Formula & Symmetry & Method & Volume [Å³ per atom] & measured \\
\hline
Cs2LiFeC6N6 & Fm-3m, #225 & MS1 & 18.5 & volume = 18.46 Å³/atom (diffraction) \\